Compound; Space group; System; Method; Remark; Calculated VBM–CBM gap [eV]; observed
As4La2MnRu3; P-4m2; -; SOGGA; -; 0.00; -
Nb2SSe7Ta2; P3m1; -; OFR2; -; 0.00; -
C2H12Ga2N2; P21/c; at 1.5 GPa; HSE06+D3; -; 5.97; -
MoSi; P2_13; -; WC; -; 0.00; -
GePd2; P4/nmm; ε_biax = +2.4% in the (001) plane; DFT-PBEsol; -; 0.00; -
AsGa5Sb4; I-4; -; LAK; -; 0.28; GaAs0.2Sb0.8 (alloy, F-43m): band gap = 0.68 eV (polycrystal, 300 K, optical)
AsMoP; P2/c; -; DFT-PBEsol; -; 0.00; -
2H-niobium disulfide; P6_3/mmc; ε_biax = +0.75% in the (0001) plane; PBEsol+DMFT; -; 0.00; unstrained NbS2 (2H, P63/mmc): band gap = 0 eV (a metal, no gap)
Sn4Te10V; P-3m1; -; HISS; -; 0.00; -
AgSbSe; Pnma; +1.6% uniaxial deformation along [001]; hybrid DFT (HSE06); -; 0.68; -
GaAlBSb3; Cc; P1 order with 71% unlike pairs; r²SCAN+D3(BJ)-ATM+SOC; -; 0.60; -
BeCd5S2Te4; P3m1; -; hybrid DFT (HSE06); -; 1.07; -
Cu3Au-type Ni3Sn; -; ε_biax = -0.5% in the (001) plane; DFT-PBEsol; -; 0.00; unstrained Ni3Sn (P63/mmc): band gap = 0 eV (metallic, no gap)
Cu7Si2; P-3m1; at 3 GPa; hybrid DFT (HSE06); -; 0.00; -
HfO6Pb2Ti; P4/mmm; P4/mmm-ordered, unlike-pair fraction 33%; AM05; -; 1.66; -
bronze-phase titanium dioxide; -; -1% uniaxial deformation along [100]; MS0; -; 3.30; TiO2 (TiO2 (B), C2/m): band gap = 3.0 eV (n-type)
Ag2InAlS2TeSe; P1; -; hybrid DFT (HSE06); -; 1.74; -
Cd3Se2Te; P2/m; -; DFT (r2SCAN); -; 0.00; -
F6GeLiRb; P312; -; BEEF-vdW; -; 5.80; -
C6H4Br2O2Te; Pc; cell parameters taken from C6H4Br2O2Se; DSH; -; 4.40; -
Cu2MgPbSe4; I-4; -; hybrid DFT (HSE06); -; 0.00; -
PbSn2Mg2Te5; I4mm; -; hybrid DFT (HSE06); -; 0.64; -
Ag5Si; P-62m; -; SCAN; -; 0.00; -
AlO6Pb2Ta; I4/m; pressurized to 6 GPa; DFT (r2SCAN); -; 3.21; -
CH4Bi2O; P-42_1m; pressurized to 3 GPa; HSE06+D3(BJ); -; 0.00; -
Au4FeGa2Mn; P4/mmm; -; HISS; -; 0.00; -
Si2WZr2; P4/mbm; ε_biax = +0.8% in the (001) plane; LAK; -; 0.00; -
TaB; Fm-3m; on the lattice of TaC; DFT-PBEsol; -; 0.00; unstrained TaB (Cmcm): band gap = 0 eV (a metal, no gap)
AlAsB3P3; Pmm2; -; hybrid DFT (HSE06); -; 0.74; -
MoO2PSr; P4/mmm; -; SOGGA; -; 0.00; -
Ge4Hf3Pd4Zr; Cm; -0.5% uniaxial deformation along [100]; hybrid DFT (HSE06); -; 0.00; -
AuNi2Zn; P4/mmm; pressurized to 7.5 GPa; HISS; doubtful: the cell isn't fully relaxed; 0.00; -